DFT results

KFeCl3 in C2/m, #12
functional: SevenNet-0 (machine-learned potential)
volume: 28.7 Å^3/atom
expt.: KFeCl3 (Pnma): volume 23.70 Å³/atom (diffraction)

MgZnO2 in Pmmn, #59
functional: r2SCAN
volume: 9.5 Å^3/atom

TiNiAl2 in P3m1, #156
functional: r2SCAN
volume: 14.4 Å^3/atom

Co2CuAg4Al in P4mm, #99
functional: EAM (force field)
volume: 15.0 Å^3/atom

MgIrSn in P4/nmm
functional: MACE-MPA-0 (machine-learned potential)
volume: 19.7 Å^3/atom

Al2PAs in I-42d
functional: PBEsol
volume: 21.6 Å^3/atom

TaOs in C2/c, #15
functional: r2SCAN
volume: 16.1 Å^3/atom

Fe2Al in P-3m1, #164
functional: PBEsol
volume: 11.8 Å^3/atom

Cd5STe4 in Cm, #8
functional: PET-OMat-S+D3(BJ) (machine-learned potential)
volume: 32.5 Å^3/atom

RbKPt2O4 in Amm2, #38
functional: MACE-MPA-0 (machine-learned potential)
volume: 20.8 Å^3/atom

Ba3SeTe2 in P-3m1
functional: PET-MAD-S 1.6 (machine-learned potential)
volume: 41.1 Å^3/atom

MgIrGe in P4/nmm
functional: PET-OMat-S (machine-learned potential)
volume: 17.6 Å^3/atom

PdNiP in P4/nmm, #129
functional: r2SCAN
volume: 12.8 Å^3/atom

Pb2ZnReO6 in I4/m, #87
functional: r2SCAN
volume: 12.7 Å^3/atom

Cs4Pd2Te3Se in Pm
functional: HSE06
volume: 37.2 Å^3/atom

Y6Au4AlGa in I4/mmm, #139
functional: HSE12+SOC
volume: 23.1 Å^3/atom

CdHgMg2SSe3 in Cm, #8
functional: r2SCAN
volume: 26.8 Å^3/atom

Sc2Mo2BC2 in P1, #1
functional: PBEsol
volume: 13.0 Å^3/atom

NbRh4Al5 in P4/mmm, #123
functional: r2SCAN
volume: 13.9 Å^3/atom

Ca2SnTe3 in Immm, #71
functional: HSE06
volume: 32.6 Å^3/atom

TiPtO4 in I41md, #109
functional: SevenNet-0 (machine-learned potential)
volume: 11.2 Å^3/atom

LiZnSc4Ni2 in P4/mmm, #123
functional: PBEsol
volume: 16.9 Å^3/atom

AuCoS2 in R-3m, #166
functional: r2SCAN
volume: 16.8 Å^3/atom

potassium bromide in R3m, #160
functional: PET-OMAD-S+D3(BJ) (machine-learned potential)
volume: 33.0 Å^3/atom
expt.: KBr (Fm-3m): volume 35.69 Å³/atom (diffraction)

MgSc2Pd3 in P4/mmm, #123
functional: LDA
volume: 16.3 Å^3/atom

PdNi3 in C2/m, #12
functional: r2SCAN
volume: 11.9 Å^3/atom

magnesium methanide in Fm-3m, #225
functional: SG4
volume: 13.3 Å^3/atom

BeZn2Se3 in P3m1, #156
functional: PET-OMAD-S+D3(BJ) (machine-learned potential)
volume: 19.9 Å^3/atom

RhTaO4 in P2/c
functional: HSE06
volume: 10.9 Å^3/atom

CsGeTaS5 in P-1, #2
functional: r2SCAN
volume: 27.6 Å^3/atom

Fe2Ga8AlIn in I4/m, #87
functional: PBEsol
volume: 16.3 Å^3/atom

Ca4Ag2CN in Amm2, #38
functional: PET-MAD-S 1.6 (machine-learned potential)
volume: 21.2 Å^3/atom